Relaxed structures from a DFT study of interstitial Ru in Sb2S3 (Pnma)

They can include metastable forms and reference structures, such as a clean host or a free molecule. Learned potentials proposed many of the starting structures, and made any amorphous part.

A periodic cell (RuS36Sb24, charge -3, atomic moments summing to 0.5 μB), relaxed in r2SCAN+rVV10 with forces of up to 0.22 eV/Å left:
61
Lattice="0 0 -11.2231 0 -11.4668 0 -11.522 0 0" pbc="T T T"
Sb -1.916 -6.698 -10.661
Sb -5.634 -6.846 -10.343
S -2.153 -1.355 -10.346
Sb -9.688 -6.764 -10.213
S -9.63 -1.361 -10.229
S -5.83 -1.386 -10.196
S -1.9 -9.036 -9.725
S -5.825 -9.148 -9.574
S -9.536 -9.088 -9.517
Sb -11.304 -2.953 -9.229
Sb -3.886 -2.617 -9.177
Sb -7.767 -2.553 -9.024
S -3.615 -6.346 -8.755
S -0.268 -6.299 -8.711
S -7.649 -6.177 -8.607
Ru -1.909 -7.917 -7.59
S -0.031 -0.769 -7.402
S -3.792 -0.691 -7.411
S -7.735 -0.531 -7.432
Sb -7.64 -8.215 -7.022
Sb -11.265 -9.132 -6.861
Sb -4.071 -9.101 -6.845
S -5.816 -3.481 -6.627
S -1.913 -3.575 -6.529
S -9.564 -3.477 -6.528
S -9.663 -7.181 -5.989
S -5.625 -7.162 -5.962
Sb -9.66 -1.151 -5.722
Sb -5.743 -1.206 -5.728
Sb -1.882 -1.259 -5.625
S -1.924 -6.878 -5.513
Sb -3.78 -4.663 -4.86
Sb -7.706 -4.593 -4.887
Sb -0.101 -4.646 -4.843
S -7.677 -9.923 -4.572
S -0.13 -9.925 -4.492
S -3.733 -9.943 -4.448
S -3.888 -2.271 -3.88
S -7.658 -2.342 -3.82
S -0.013 -2.266 -3.844
Sb -1.923 -8.452 -3.436
Sb -9.531 -8.81 -3.191
Sb -5.821 -8.798 -3.187
S -9.576 -5.224 -3.044
S -5.774 -5.238 -3.048
S -1.944 -5.047 -3.019
S -9.601 -10.916 -1.871
S -5.757 -10.921 -1.855
S -1.886 -10.781 -1.782
Sb -9.529 -3.13 -1.724
Sb -5.784 -3.149 -1.724
Sb -1.992 -2.869 -1.589
S -7.674 -7.992 -1.205
S -3.96 -7.95 -1.088
S -11.355 -7.925 -1.07
S -3.818 -4.189 -0.361
S -0.014 -4.135 -0.378
S -7.676 -4.191 -0.324
Sb -3.756 -10.271 -0.096
Sb -11.512 -10.197 -0.096
Sb -7.638 -10.184 -0.065

A periodic cell (RuS36Sb24, charge -2), relaxed in r2SCAN+rVV10 with forces of up to 0.13 eV/Å left:
61
Lattice="0 0 -11.2231 0 -11.4668 0 -11.522 0 0" pbc="T T T"
Sb -6.933 -9.91 -11.143
Sb -5.957 -6.727 -11.035
Sb -2.076 -7.077 -10.644
Ru -4.569 -8.828 -10.39
Sb -9.733 -6.906 -10.421
S -5.835 -1.48 -10.087
S -1.925 -1.512 -10.077
S -9.684 -1.407 -10.121
S -2.162 -9.331 -9.661
S -9.617 -9.186 -9.552
S -4.071 -6.625 -9.001
S -7.601 -6.342 -8.914
Sb -11.513 -2.627 -8.866
Sb -7.788 -2.573 -8.868
Sb -3.873 -2.641 -8.863
S -0.076 -6.246 -8.798
S -5.647 -9.678 -8.411
Sb -7.535 -8.305 -7.327
S -7.784 -0.582 -7.327
S -3.809 -0.641 -7.333
S -0.026 -0.593 -7.334
Sb -3.807 -8.399 -7.105
Sb -0.03 -8.123 -7.024
S -5.806 -3.461 -6.591
S -9.621 -3.475 -6.51
S -1.931 -3.488 -6.543
S -5.702 -7.149 -5.939
S -9.718 -7.015 -5.863
S -1.851 -6.926 -5.826
Sb -9.682 -1.182 -5.558
Sb -5.81 -1.183 -5.642
Sb -1.908 -1.208 -5.563
Sb -7.733 -4.563 -4.788
Sb -0.01 -4.639 -4.811
Sb -3.83 -4.55 -4.787
S -7.714 -10.049 -4.662
S -3.875 -9.986 -4.668
S -0.048 -10.008 -4.65
S -7.693 -2.287 -3.817
S -3.875 -2.27 -3.827
S -0.041 -2.285 -3.826
Sb -9.651 -9.007 -3.355
Sb -5.787 -8.873 -3.425
Sb -1.994 -8.859 -3.25
S -9.609 -5.163 -3.019
S -5.786 -5.142 -3.037
S -1.947 -5.142 -3.024
S -5.811 -11.053 -2.026
S -1.946 -10.966 -1.912
S -9.574 -11 -1.835
Sb -9.663 -3.07 -1.577
Sb -5.773 -3.093 -1.563
Sb -1.915 -3.102 -1.519
S -7.726 -7.922 -1.27
S -3.846 -7.841 -1.337
S -11.518 -8.076 -1.112
Sb -3.911 -11.088 -0.299
S -3.829 -4.198 -0.285
S -0.002 -4.243 -0.285
S -7.74 -4.132 -0.302
Sb -11.286 -10.334 -0.116

A periodic cell (RuS36Sb24, charge -2), relaxed in r2SCAN+rVV10 with forces of up to 0.14 eV/Å left:
61
Lattice="0 0 -11.2231 0 -11.4668 0 -11.522 0 0" pbc="T T T"
Sb -0.094 -10.256 -11.186
Sb -5.909 -6.724 -10.977
Sb -2 -6.91 -10.494
Ru -4.162 -8.483 -10.434
Sb -9.702 -6.874 -10.398
S -5.824 -1.511 -10.096
S -1.907 -1.468 -10.09
S -9.612 -1.415 -10.113
S -9.625 -9.202 -9.556
S -1.912 -9.205 -9.45
S -7.536 -6.353 -8.911
Sb -7.742 -2.621 -8.867
Sb -3.843 -2.606 -8.858
S -5.599 -9.545 -8.775
S -3.865 -6.419 -8.809
Sb -11.498 -2.577 -8.849
S -11.372 -6.179 -8.626
Sb -7.357 -8.378 -7.437
S -7.702 -0.582 -7.36
S -11.51 -0.535 -7.354
S -3.807 -0.578 -7.349
Sb -3.732 -8.332 -7.107
Sb -11.474 -8.151 -6.977
S -5.751 -3.435 -6.582
S -1.902 -3.438 -6.577
S -9.589 -3.44 -6.529
S -5.657 -7.169 -5.97
S -1.825 -6.992 -5.817
S -9.652 -7.095 -5.729
Sb -1.888 -1.169 -5.59
Sb -9.608 -1.112 -5.571
Sb -5.766 -1.146 -5.639
Sb -11.458 -4.564 -4.803
Sb -7.681 -4.515 -4.821
Sb -3.786 -4.525 -4.785
S -7.737 -10.109 -4.675
S -11.472 -10.07 -4.598
S -3.85 -9.952 -4.563
S -7.659 -2.25 -3.831
S -3.821 -2.248 -3.832
S -0.008 -2.235 -3.843
Sb -9.587 -8.875 -3.579
Sb -5.754 -8.869 -3.278
Sb -2.02 -8.802 -3.148
S -5.754 -5.13 -3.069
S -9.578 -5.103 -3.036
S -1.884 -5.127 -3.032
S -5.847 -11.016 -1.945
S -2.006 -10.92 -1.783
S -9.58 -10.938 -1.743
Sb -9.628 -3.019 -1.565
S -3.901 -7.811 -1.532
Sb -5.731 -3.112 -1.541
Sb -1.877 -3.104 -1.515
S -7.709 -7.974 -1.109
S -0.047 -8.036 -1.022
S -11.473 -4.218 -0.278
S -7.725 -4.156 -0.338
S -3.788 -4.236 -0.282
Sb -4.037 -10.863 -0.172
Sb -7.807 -10.255 -0.136

A periodic cell (RuS36Sb24, charge -3, atomic moments summing to 0.8 μB), relaxed in r2SCAN+rVV10:
61
Lattice="0 0 -11.2231 0 -11.4668 0 -11.522 0 0" pbc="T T T"
Sb -5.703 -6.86 -10.509
Sb -9.501 -6.804 -10.444
Sb -1.914 -6.804 -10.408
S -9.628 -1.408 -10.106
S -2.021 -1.449 -10.091
S -5.866 -1.341 -10.13
S -5.733 -9.132 -9.491
S -9.546 -9.064 -9.401
S -1.942 -9.07 -9.382
Sb -7.724 -2.576 -8.966
Sb -3.915 -2.563 -8.864
Sb -0.06 -2.575 -8.913
S -11.505 -6.176 -8.661
S -7.592 -6.219 -8.671
S -3.886 -6.229 -8.624
Sb -11.466 -8.332 -7.389
S -0.028 -0.575 -7.384
S -3.902 -0.48 -7.385
Sb -3.886 -8.365 -7.311
Sb -7.618 -8.335 -7.319
S -7.733 -0.604 -7.321
S -2.09 -3.429 -6.835
S -9.639 -3.561 -6.603
S -5.851 -3.605 -6.521
S -9.534 -7.209 -6.062
S -1.923 -7.232 -6.051
S -5.742 -7.26 -5.886
Sb -1.964 -1.263 -5.716
Sb -9.583 -1.328 -5.619
Sb -5.737 -0.763 -5.494
Sb -4.095 -4.536 -5.008
Sb -7.743 -4.593 -4.906
S -7.406 -10.309 -4.826
S -3.984 -10.283 -4.711
S -11.492 -10.044 -4.723
Sb -0.32 -5.049 -4.668
S -7.783 -2.363 -3.83
S -3.768 -2.386 -3.842
Sb -1.601 -8.478 -3.7
S -0.004 -2.657 -3.715
Sb -5.736 -9.025 -3.579
Sb -9.741 -8.577 -3.642
S -5.793 -5.181 -3.117
Ru -11.341 -6.799 -2.758
S -1.956 -5.385 -2.799
S -9.385 -5.424 -2.73
S -5.752 -10.929 -1.759
S -1.825 -10.78 -1.798
S -9.675 -10.746 -1.801
Sb -9.649 -3.165 -1.672
Sb -1.893 -3.119 -1.668
Sb -5.741 -3.177 -1.536
S -7.679 -7.931 -0.951
S -3.789 -7.932 -0.978
S -0.013 -7.878 -0.715
S -3.87 -4.231 -0.258
S -0.004 -4.155 -0.252
S -7.603 -4.209 -0.225
Sb -0.001 -10.369 -0.129
Sb -7.705 -10.245 -0.107
Sb -3.766 -10.238 -0.136

A periodic cell (RuS36Sb24, charge -3, atomic moments summing to 0.6 μB), relaxed in r2SCAN+rVV10 with forces of up to 0.14 eV/Å left:
61
Lattice="0 0 -11.2231 0 -11.4668 0 -11.522 0 0" pbc="T T T"
Sb -0.06 -10.252 -11.109
Sb -3.821 -10.221 -11.086
Sb -9.614 -6.905 -10.484
Sb -5.736 -6.781 -10.493
Sb -1.893 -6.789 -10.543
S -9.651 -1.487 -10.159
S -5.794 -1.476 -10.224
S -1.889 -1.492 -10.177
S -5.77 -9.167 -9.455
S -1.943 -9.406 -9.404
S -9.61 -9.223 -9.426
Sb -7.615 -2.702 -8.945
Sb -3.883 -2.65 -8.908
Sb -0.046 -2.752 -8.764
S -0.004 -6.296 -8.736
S -7.67 -6.223 -8.661
S -3.855 -6.234 -8.727
S -7.694 -0.579 -7.479
S -3.856 -0.561 -7.496
S -0.004 -0.587 -7.468
Sb -7.646 -8.29 -7.263
Sb -3.862 -8.303 -7.274
Sb -0.001 -8.358 -7.245
S -9.626 -3.491 -6.757
S -5.735 -3.485 -6.764
S -1.972 -3.477 -6.758
S -9.624 -7.256 -5.977
S -1.922 -7.215 -5.973
S -5.727 -7.23 -5.94
Sb -9.549 -1.229 -5.767
Sb -5.752 -1.275 -5.683
Sb -1.936 -1.238 -5.719
Sb -7.778 -4.631 -4.804
Sb -0.017 -4.722 -4.678
Sb -3.778 -4.612 -4.701
S -3.85 -10.059 -4.561
S -0.076 -10.056 -4.573
S -7.735 -10.049 -4.59
S -7.685 -2.299 -4.039
S -0.059 -2.347 -4.047
S -3.841 -2.288 -3.937
Sb -1.974 -8.827 -3.398
Sb -9.636 -8.951 -3.327
Sb -5.804 -8.981 -3.262
S -9.623 -5.152 -3.102
S -5.826 -5.222 -3.113
S -1.914 -5.351 -2.9
S -9.628 -10.956 -1.783
S -5.786 -11.004 -1.791
S -1.931 -10.747 -1.722
Sb -1.324 -2.181 -1.465
Sb -5.839 -3.226 -1.44
Sb -9.862 -2.684 -1.18
S -7.685 -8.063 -1.099
S -3.89 -8.017 -1.006
S -11.49 -7.999 -0.946
Ru -1.824 -4.592 -0.808
S -7.598 -4.354 -0.164
S -4.053 -4.437 -0.202
Sb -7.676 -10.324 -0.109
S -11.157 -4.501 -0.057

A periodic cell (RuS36Sb24, charge -4), relaxed in r2SCAN+rVV10:
61
Lattice="0 0 -11.2231 0 -11.4668 0 -11.522 0 0" pbc="T T T"
Sb -7.8 -10.767 -11.206
Sb -3.885 -10.155 -11.174
Sb -0.196 -10.147 -11.07
Sb -9.543 -6.925 -10.633
Sb -5.901 -6.899 -10.623
S -1.942 -1.376 -10.353
S -6.067 -1.147 -10.448
S -9.441 -1.129 -10.349
Sb -1.94 -6.161 -10.22
S -1.954 -9.214 -9.44
S -9.73 -9.054 -9.41
S -5.692 -9.038 -9.399
Sb -7.725 -2.444 -9.193
Sb -3.674 -2.774 -9.126
Sb -0.251 -2.807 -9.104
S -7.716 -6.225 -8.765
S -3.807 -6.129 -8.513
S -0.084 -6.128 -8.505
Ru -1.977 -4.391 -8.273
S -7.695 -0.551 -7.362
S -3.752 -0.669 -7.35
S -0.148 -0.693 -7.347
Sb -7.696 -8.253 -7.222
Sb -3.838 -8.302 -7.23
Sb -0.046 -8.308 -7.237
S -9.666 -3.526 -6.564
S -5.725 -3.527 -6.553
S -1.966 -3.554 -6.178
S -9.602 -7.216 -5.932
S -5.775 -7.195 -5.947
S -1.921 -7.264 -5.828
Sb -9.655 -1.233 -5.678
Sb -5.776 -1.225 -5.689
Sb -1.952 -1.057 -5.636
Sb -7.706 -4.612 -4.888
Sb -0.012 -4.627 -4.759
Sb -3.888 -4.631 -4.745
S -7.702 -10.054 -4.643
S -3.897 -9.998 -4.491
S -0.03 -10.044 -4.464
S -7.71 -2.318 -3.944
S -3.94 -2.358 -3.721
S -11.467 -2.347 -3.746
Sb -5.823 -8.945 -3.26
Sb -9.6 -9.019 -3.241
Sb -1.959 -8.877 -3.241
S -9.519 -5.226 -3.035
S -5.892 -5.212 -3.006
S -1.929 -5.231 -2.992
S -9.552 -11.066 -1.835
S -5.818 -10.958 -1.803
S -1.976 -10.875 -1.704
Sb -9.567 -3.119 -1.671
Sb -5.831 -3.086 -1.676
Sb -1.926 -3.072 -1.657
S -11.458 -8.04 -1.108
S -3.965 -7.992 -1.115
S -7.706 -7.8 -0.953
S -11.48 -4.208 -0.429
S -3.911 -4.17 -0.425
S -7.711 -4.201 -0.225

A periodic cell (RuS36Sb24, charge -4), relaxed in r2SCAN+rVV10 with forces of up to 0.13 eV/Å left:
61
Lattice="0 0 -11.2231 0 -11.4668 0 -11.522 0 0" pbc="T T T"
Sb -3.662 -10.395 -10.673
Sb -9.411 -6.954 -10.492
Sb -1.672 -6.716 -10.466
Sb -5.474 -6.315 -10.345
S -1.853 -1.594 -10.18
S -9.618 -1.514 -10.148
S -5.896 -1.497 -10.149
S -9.546 -9.176 -9.437
S -1.882 -9.16 -9.394
S -5.714 -9.403 -9.028
Sb -0.052 -2.792 -8.853
Sb -3.805 -2.713 -8.904
S -11.514 -6.3 -8.666
S -7.555 -6.337 -8.687
Sb -7.73 -2.721 -8.723
S -3.757 -6.193 -8.518
S -7.735 -0.592 -7.475
S -3.845 -0.591 -7.505
S -0.015 -0.619 -7.529
Sb -7.561 -8.459 -7.331
Sb -3.793 -8.364 -7.251
Sb -0.036 -8.376 -7.011
S -5.759 -3.461 -6.788
S -1.958 -3.471 -6.796
S -9.631 -3.489 -6.741
S -5.732 -7.324 -5.932
S -9.662 -7.238 -5.926
S -1.879 -7.173 -5.853
Sb -9.701 -1.192 -5.7
Sb -5.799 -1.242 -5.703
Sb -1.953 -1.245 -5.734
Sb -7.701 -4.694 -4.783
Sb -11.447 -4.644 -4.769
S -11.504 -10.156 -4.744
S -7.804 -10.232 -4.687
Sb -3.917 -4.637 -4.693
S -3.929 -10.066 -4.502
S -7.682 -2.3 -4.104
S -3.859 -2.274 -3.993
S -0.044 -2.281 -4.022
Sb -9.668 -9.027 -3.608
Sb -5.834 -8.835 -3.401
Sb -2.199 -8.845 -3.1
S -1.917 -5.184 -3.093
S -9.574 -5.141 -3.128
S -5.847 -5.131 -3.115
S -9.76 -10.961 -1.823
S -4.002 -7.656 -1.804
S -5.764 -10.808 -1.725
S -2.053 -10.825 -1.563
Sb -1.829 -3.228 -1.315
Sb -9.238 -2.579 -1.221
Sb -6.286 -2.63 -1.193
S -7.707 -7.964 -1.045
S -11.486 -7.979 -0.922
S -7.781 -4.386 -0.258
S -3.77 -4.25 -0.266
S -0.117 -4.55 -0.185
Ru -5.416 -8.682 -0.118
Sb -11.461 -10.3 -0.041
Sb -7.581 -10.283 -0.038

A periodic cell (RuS36Sb24, charge -3, atomic moments summing to 0.6 μB), relaxed in r2SCAN+rVV10 with forces of up to 0.14 eV/Å left:
61
Lattice="0 0 -11.2231 0 -11.4668 0 -11.522 0 0" pbc="T T T"
Sb -11.419 -10.274 -11.102
Sb -7.801 -10.27 -11.108
Sb -5.752 -6.998 -10.516
Sb -1.947 -6.989 -10.485
Sb -9.595 -6.478 -10.548
S -9.643 -1.497 -10.248
S -5.832 -1.467 -10.103
S -1.945 -1.487 -10.107
S -9.643 -9.35 -9.532
S -5.828 -9.201 -9.422
S -1.881 -9.197 -9.392
Sb -7.75 -2.59 -8.844
Sb -3.903 -2.589 -8.833
Sb -0.013 -2.611 -8.84
S -7.735 -6.253 -8.703
S -3.863 -6.295 -8.749
S -11.519 -6.244 -8.69
S -11.483 -0.503 -7.484
S -7.788 -0.488 -7.461
S -3.879 -0.463 -7.472
Sb -11.492 -8.27 -7.219
Sb -7.723 -8.265 -7.199
Sb -3.841 -8.314 -7.217
S -5.847 -3.361 -6.735
S -1.896 -3.351 -6.738
S -9.628 -3.397 -6.59
S -5.794 -7.166 -5.996
S -1.899 -7.185 -5.994
S -9.597 -7.143 -5.892
Sb -5.818 -1.09 -5.714
Sb -1.929 -1.086 -5.706
Sb -9.64 -1.119 -5.619
Sb -3.842 -4.641 -4.835
Sb -7.68 -4.47 -4.808
Sb -0.064 -4.475 -4.786
S -3.909 -9.915 -4.648
S -7.733 -9.994 -4.54
S -0.037 -9.985 -4.538
S -3.85 -2.153 -4.231
S -7.686 -2.172 -3.939
S -0.063 -2.169 -3.938
Sb -5.792 -8.859 -3.299
Sb -1.968 -8.852 -3.274
Sb -9.648 -8.914 -3.245
S -9.633 -5.159 -3.134
S -5.671 -5.014 -3.134
S -2.042 -5.028 -3.129
Ru -3.91 -1.229 -2.198
S -2.055 -11.023 -1.953
S -5.722 -11.008 -1.904
S -9.623 -10.958 -1.737
Sb -5.608 -2.906 -1.406
Sb -9.632 -3.286 -1.289
Sb -2.167 -2.848 -1.341
S -0.114 -8.123 -1.092
S -7.645 -8.1 -1.039
S -3.859 -8.069 -1.012
Sb -3.848 -10.57 -0.19
S -3.865 -4.314 -0.175
S -11.336 -4.566 -0.094
S -7.934 -4.588 -0.087

A periodic cell (RuS36Sb24), relaxed in r2SCAN+rVV10 with forces of up to 0.17 eV/Å left:
61
Lattice="0 0 -11.2231 0 -11.4668 0 -11.522 0 0" pbc="T T T"
Sb -7.65 -10.304 -11.157
Sb -3.65 -10.588 -11.111
Sb -5.727 -7.029 -10.424
Sb -1.966 -6.837 -10.402
Sb -9.571 -6.911 -10.302
S -1.812 -1.736 -10.244
S -9.588 -1.522 -10.178
S -5.787 -1.469 -10.177
Ru -1.762 -11.021 -9.453
S -5.729 -9.286 -9.433
S -9.696 -9.173 -9.37
Sb -11.402 -2.831 -8.967
Sb -3.887 -2.685 -8.98
Sb -7.654 -2.628 -8.944
S -1.854 -8.828 -8.827
S -7.643 -6.249 -8.663
S -3.961 -6.205 -8.631
S -11.439 -6.086 -8.573
S -3.451 -0.384 -7.852
S -0.041 -0.592 -7.602
S -7.706 -0.553 -7.417
Sb -11.492 -8.151 -7.168
Sb -3.884 -8.209 -7.085
Sb -7.675 -8.216 -7.04
S -1.913 -3.467 -6.665
S -5.664 -3.369 -6.681
S -9.605 -3.423 -6.63
Sb -1.899 -1.13 -5.856
S -1.967 -7.168 -5.803
S -5.835 -7.11 -5.745
S -9.425 -7.047 -5.7
Sb -9.63 -1.117 -5.742
Sb -5.911 -1.214 -5.558
Sb -7.657 -4.608 -4.86
Sb -11.472 -4.5 -4.913
Sb -3.82 -4.541 -4.87
S -0.08 -10.012 -4.594
S -3.968 -10.089 -4.502
S -7.872 -10.029 -4.537
S -7.655 -2.16 -3.992
S -3.843 -2.28 -3.869
S -0.007 -2.242 -3.93
Sb -2.041 -8.964 -3.344
Sb -9.74 -8.865 -3.343
Sb -5.905 -9.047 -3.17
S -5.777 -5.17 -3.101
S -1.895 -5.209 -3.146
S -9.512 -5.075 -3.128
S -1.883 -11.067 -1.899
S -6.094 -11.083 -1.826
Sb -1.881 -3.154 -1.755
S -9.796 -10.924 -1.639
Sb -5.727 -3.157 -1.572
Sb -9.533 -3.111 -1.481
S -7.746 -8.055 -0.935
S -0.153 -7.978 -0.866
S -3.667 -8.176 -0.718
S -11.445 -4.294 -0.402
S -3.795 -4.241 -0.354
S -7.637 -4.3 -0.287
Sb -0.162 -10.293 -0.152

A periodic cell (RuS36Sb24), relaxed in r2SCAN+rVV10 with forces of up to 0.17 eV/Å left:
61
Lattice="0 0 -11.2231 0 -11.4668 0 -11.522 0 0" pbc="T T T"
Sb -1.875 -6.713 -10.688
Sb -5.728 -6.863 -10.409
Sb -9.7 -6.862 -10.305
S -9.607 -1.429 -10.188
S -5.75 -1.404 -10.216
S -1.915 -1.44 -10.207
S -5.78 -9.179 -9.623
S -2.022 -8.978 -9.605
S -9.577 -9.17 -9.508
Sb -11.512 -2.596 -8.965
Sb -3.833 -2.578 -9.02
Sb -7.678 -2.533 -8.951
S -3.65 -6.263 -8.812
S -0.23 -6.256 -8.75
S -7.655 -6.233 -8.696
Ru -2.3 -7.688 -7.571
S -3.784 -0.598 -7.427
S -0.003 -0.586 -7.404
S -7.64 -0.514 -7.422
Sb -7.667 -8.244 -7.073
Sb -11.382 -8.786 -6.896
Sb -4.314 -8.985 -6.803
S -9.557 -3.436 -6.687
S -1.886 -3.487 -6.625
S -5.727 -3.44 -6.628
S -9.655 -7.148 -6.013
S -5.8 -7.088 -5.922
Sb -9.566 -1.193 -5.659
Sb -5.738 -1.153 -5.705
Sb -1.867 -1.224 -5.628
S -1.603 -7.112 -5.545
Sb -7.654 -4.556 -4.88
Sb -3.847 -4.552 -4.882
Sb 0.001 -4.565 -4.905
S -7.741 -9.973 -4.573
S -0.044 -9.998 -4.594
S -3.807 -9.964 -4.466
S -7.663 -2.276 -3.917
S -3.823 -2.294 -3.887
S -11.481 -2.248 -3.896
Sb -9.589 -8.857 -3.265
Sb -5.868 -8.824 -3.156
Sb -1.938 -8.783 -3.197
S -9.545 -5.209 -3.119
S -5.748 -5.17 -3.116
S -1.881 -5.145 -3.119
S -9.655 -10.937 -1.834
S -5.79 -10.934 -1.83
S -1.883 -10.925 -1.799
Sb -9.539 -3.189 -1.631
Sb -5.75 -3.127 -1.619
Sb -1.87 -3.095 -1.639
S -3.913 -8.017 -1.172
S -11.451 -7.993 -1.055
S -7.707 -8.017 -1.136
S -11.477 -4.245 -0.366
S -3.803 -4.211 -0.386
S -7.624 -4.265 -0.331
Sb -11.484 -10.267 -0.089
Sb -7.663 -10.253 -0.049
Sb -3.845 -10.23 -0.032

A periodic cell (RuS36Sb24, atomic moments summing to 1.5 μB), relaxed in r2SCAN+rVV10 with forces of up to 0.21 eV/Å left:
61
Lattice="0 0 -11.2231 0 -11.4668 0 -11.522 0 0" pbc="T T T"
Sb -3.722 -10.416 -11.174
Sb -0.17 -10.446 -11.203
Sb -9.605 -6.982 -10.377
Sb -5.752 -6.975 -10.386
Sb -1.914 -6.827 -10.381
S -1.957 -1.742 -10.229
S -9.626 -1.492 -10.191
S -5.797 -1.494 -10.19
Ru -1.932 -11.025 -9.396
S -9.662 -9.239 -9.41
S -5.692 -9.245 -9.433
Sb -11.468 -2.753 -8.951
Sb -3.959 -2.76 -8.947
Sb -7.707 -2.605 -8.949
S -1.896 -8.824 -8.802
S -7.666 -6.26 -8.697
S -3.933 -6.157 -8.617
S -11.417 -6.143 -8.607
S -3.665 -0.516 -7.7
S -0.204 -0.511 -7.696
S -7.701 -0.536 -7.425
Sb -11.465 -8.175 -7.123
Sb -3.85 -8.174 -7.106
Sb -7.658 -8.198 -7.035
S -1.92 -3.468 -6.654
S -9.655 -3.388 -6.668
S -5.719 -3.39 -6.678
Sb -1.94 -1.125 -5.851
S -1.902 -7.163 -5.799
S -5.854 -7.062 -5.735
S -9.442 -7.05 -5.744
Sb -5.854 -1.167 -5.65
Sb -9.562 -1.155 -5.648
Sb -7.659 -4.618 -4.878
Sb -11.485 -4.517 -4.893
Sb -3.829 -4.525 -4.891
S -11.52 -10.052 -4.535
S -3.88 -10.059 -4.537
S -7.688 -9.987 -4.533
S -7.699 -2.137 -4.034
S -11.507 -2.258 -3.902
S -3.854 -2.264 -3.906
Sb -1.937 -8.996 -3.299
Sb -9.625 -8.957 -3.234
Sb -5.757 -8.946 -3.243
S -1.915 -5.201 -3.155
S -9.522 -5.111 -3.127
S -5.817 -5.126 -3.126
S -1.933 -11.084 -1.852
S -9.538 -11.004 -1.783
S -5.81 -10.987 -1.761
Sb -1.904 -3.156 -1.734
Sb -9.571 -3.134 -1.526
Sb -5.764 -3.144 -1.54
S -7.691 -8.054 -0.961
S -3.67 -8.089 -0.783
S -0.161 -8.104 -0.788
S -11.485 -4.289 -0.402
S -3.838 -4.278 -0.39
S -7.663 -4.3 -0.294
Sb -7.692 -10.323 -0.001

A periodic cell (RuS36Sb24, charge +1, atomic moments summing to 0.6 μB), relaxed in r2SCAN+rVV10 with forces of up to 0.20 eV/Å left:
61
Lattice="0 0 -11.2231 0 -11.4668 0 -11.522 0 0" pbc="T T T"
Sb -11.509 -10.356 -11.211
Sb -9.584 -6.996 -10.53
Sb -5.7 -7.071 -10.388
Sb -1.937 -7.049 -10.376
S -9.591 -1.39 -10.132
S -5.515 -1.298 -10.103
S -2.178 -1.287 -10.088
Ru -3.844 -10.977 -9.612
S -9.612 -9.324 -9.588
S -5.674 -9.387 -9.331
S -2.006 -9.398 -9.319
S -7.65 -6.403 -8.76
S -0.009 -6.386 -8.76
Sb -3.829 -2.722 -8.835
Sb -7.633 -2.4 -8.833
Sb -0.004 -2.409 -8.844
S -3.818 -6.297 -8.652
S -3.836 -0.58 -7.401
S -11.512 -0.438 -7.319
S -7.645 -0.438 -7.311
Sb -3.793 -8.339 -7.156
Sb -11.483 -8.357 -7.106
Sb -7.694 -8.347 -7.096
S -9.573 -3.387 -6.689
S -5.755 -3.422 -6.565
S -1.891 -3.407 -6.584
S -5.815 -7.186 -5.888
S -1.841 -7.183 -5.904
S -9.567 -7.138 -5.926
Sb -9.573 -1.174 -5.58
Sb -1.856 -1.138 -5.573
Sb -5.794 -1.17 -5.534
Sb -3.825 -4.521 -4.865
Sb -7.691 -4.58 -4.829
Sb -11.491 -4.537 -4.832
S -3.857 -9.948 -4.657
S -11.483 -10.006 -4.586
S -7.737 -10.023 -4.58
S -11.493 -2.258 -3.865
S -7.67 -2.278 -3.848
S -3.817 -2.292 -3.826
Sb -5.824 -8.789 -3.495
Sb -1.911 -8.826 -3.472
Sb -9.603 -8.901 -3.247
S -9.582 -5.184 -3.063
S -5.757 -5.202 -3.115
S -1.869 -5.19 -3.113
S -5.806 -11.01 -2.043
S -1.894 -11.026 -2.049
S -9.599 -10.978 -1.787
Sb -5.724 -3.22 -1.566
Sb -1.898 -3.214 -1.558
Sb -9.564 -3.191 -1.474
S -3.838 -8.017 -1.216
S -7.629 -8.103 -0.981
S -0.034 -8.113 -0.998
Sb -3.85 -10.369 -0.755
S -3.802 -4.345 -0.306
S -11.507 -4.282 -0.247
S -7.621 -4.281 -0.24
Sb -7.722 -10.37 -0.03
